r²SCAN predicts that the Lu$_2$Te$_3$(11-20) surface (R-3, no. 148) (thickness t = 11.0 Å) has an electron affinity χ of 4.5 eV.
r²SCAN predicts that TaNbC2 (P31m) has a lattice constant a of 5.306 Å and a unit cell dimension c of 5.999 Å.
r2SCAN+SOC gives a Zr substitutional on Nb in SrNbIr (P4/nmm, no. 129) (site fraction 1/8) an average DOS within approximately ±0.4 eV of the Fermi level of 0.774 states/eV per atom.
LDA gives TaVO$_5$ (Pnma, no. 62) (remark: doubtful: it includes the strain energy of another functional's geometry) an enthalpy of formation of -2.9 eV atom⁻¹.
TM predicts that Ga substituting for Sn in Ni3Sn (P63/mmc) (1 in 6) has an average DOS within approximately ±0.4 eV of the Fermi level of 0.895 states/eV per atom.
optB88-vdW predicts that a Sn substitutional on Bi in Sc$_4$BiSe$_2$ (P2$_1$/m, no. 11) (site fraction 1/4) has an average DOS within approximately ±0.4 eV of the Fermi level of 0.705 states/eV per atom.
PBE0 gives AlIn$_5$Ga$_2$Te$_2$Se$_6$ (Pm, no. 6) a computed electronic band gap of 1.5 eV.
rSCAN gives a neutral Hf vacancy in HfTaAl$_4$ (F-43m, no. 216) (48-atom supercell) an average DOS within approximately ±0.4 eV of the Fermi level of 0.380 states/eV per atom.
LDA predicts that the pyrite PdN$_2$(110) surface (thickness t = 5.1 Å) (remark: doubtful) has a WF of 5.2 eV.
MACE-MPA-0 (machine-learned potential) predicts that LaRh$_6$In$_5$ (Cmmm, no. 65) has an arithmetic mean of the Voigt and Reuss shear moduli of 34.48 GPa, a modulus of elasticity (Hill average) of 94.84 GPa, a Poisson's ratio (Voigt–Reuss–Hill average) of 0.376, a longitudinal wave velocity of the polycrystalline aggregate of 4.103 km/s, an aggregate shear-wave velocity V$_S$ of 1.832 km/s and a Θ$_D$ (elastic) of 235.1 K.
WC gives NbAuAl (I4mm, no. 107) an average DOS within approximately ±0.2 eV of the Fermi level of 0.585 states/eV per atom and an average Fermi velocity of 3.681 10⁵ m/s.
r²SCAN predicts that a neutral Br vacancy in Cs$_2$ScCoBr$_6$ (P-3m1, no. 164) (30-atom supercell, elemental reference states) has a defect formation enthalpy ΔH$_f$ of 3.7 eV.
ωB97X predicts that a neutral Mg vacancy (site 2 of 2) in Mg$_2$SnSiN$_4$ (P2$_1$, no. 4) (32-atom supercell) (remark: doubtful) has a computed widest gap in the density of states around E$_F$ of 6.198 eV.
GGA-PBEsol gives monoclinic Ag₂HgGeO₂Te₂ (C2) an enthalpy of formation of -0.4 eV atom⁻¹.
HSE gives the Pd$_3$NiCu$_2$(110) surface (P4/mmm, no. 123) (thickness t = 4.1 Å) a magnetization M of 0.3 Bohr magnetons per atom.
vdW-DF2 predicts that the Sc$_3$TaNb$_2$C$_6$(010) surface (C2/m, no. 12) (thickness t = 9.5 Å) has an average DOS within approximately ±0.2 eV of the Fermi level of 0.258 states/eV per atom.
HSE gives a neutral In interstitial in TlIn$_4$I$_5$ (Immm, no. 71) (30-atom supercell) (remark: doubtful: the cells may differ in a second way, such as a distortion that only some of them made, so their differences needn't come from the stated change) a computed widest gap in the density of states around E$_F$ of 1.561 eV and a computed E$_{LUMO}$ − E$_{HOMO}$ of 0.000 eV.
PBE0@PBE predicts that a Zr substitutional on Hf (next to 6 Se) in Hf$_2$SSe$_3$ (P3m1, no. 156) (site fraction 1/8) has a computed widest gap in the density of states around E$_F$ of 1.892 eV and a computed E$_{LUMO}$ − E$_{HOMO}$ of 1.892 eV. Experiment gives undoped Hf2SSe3 (alloy, P-3m1) a band gap of 1.35 eV (300 K, optical absorption edge).
PET-OMat-S (machine-learned potential) gives CrNbCN (R3m, no. 160) (remark: without LO-TO splitting) a top zone-centre optical mode of 645 cm^-1.
r²SCAN gives the (101) surface of anatase (TiO$_2$) (thickness t = 10.5 Å) an electron affinity χ of 4.9 eV. When TiO2 (anatase, I41/amd) is measured, the electron affinity is 3.9 eV.
r²SCAN gives an In substitutional on Al (next to 8 Al and 4 Nb) in Ti$_2$NbAl$_5$ (I4/mmm, no. 139) (site fraction 1/25) a lattice constant a of 3.955 Å, a unit cell dimension c of 16.41 Å, a mean distance between the dopant and its 12 nearest neighbours of 2.900 Å and a lattice volume change on a per-atom basis of 1.140 %.
HISS+SOC predicts that an isolated sheet of ZrOTe (P4/nmm, no. 129) (1 layer thick) has a computed electronic band gap of 1.5 eV.
r²SCAN gives the (10-10) surface of Na2ThF6 (P321) (10.4 Å film) a computed lowest direct bandgap of 7.293 eV.
HSE gives the ScRu$_3$Sn$_2$(10-10) surface (P-3m1, no. 164) (thickness t = 7.8 Å) (remark: doubtful: it includes the strain energy of another functional's geometry) a surface energy of 2.3 J m-2.
GGA-PBEsol gives InAu$_2$Sb (Pmmn, no. 59) a min. optical phonon freq. at Γ (imag. as negative) of 29.12 cm^-1.
r2SCAN+SOC predicts that tetragonal Nb$_4$N$_3$ has an average DOS within approximately ±0.4 eV of the Fermi level of 0.379 states/eV per atom.
HSE gives a Ga substitutional on B in B$_2$CS (I-42d, no. 122) (site fraction 1/32) a computed widest gap in the density of states around E$_F$ of 2.133 eV and a computed E$_{LUMO}$ − E$_{HOMO}$ of 2.133 eV.
LDA predicts that the AuNiSb(110) surface (F-43m, no. 216) (thickness t = 4.2 Å) (remark: doubtful: it includes the strain energy of another functional's geometry) has a surface energy of 1.2 J m-2.
GGA-PBEsol predicts that the CrFe$_5$Al$_4$(110) surface (P4/mmm, no. 123) (thickness t = 8.0 Å) (remark: doubtful) has a computed electronic band gap of 0.0 eV.
LDA predicts that Sn$_2$OFBr (Cmme, no. 67) has an electron effective mass of 0.34 m₀.
r2SCAN+SOC gives the Y$_3$BiTe$_2$(100) surface (C2/m, no. 12) (thickness t = 12.3 Å) an average DOS within approximately ±0.2 eV of the Fermi level of 0.516 states/eV per atom.
LDA predicts that a Zn substitutional on Ti in ZrTiSe$_4$ (P2/m, no. 10) (site fraction 1/4) has an average DOS within approximately ±0.4 eV of the Fermi level of 0.358 states/eV per atom.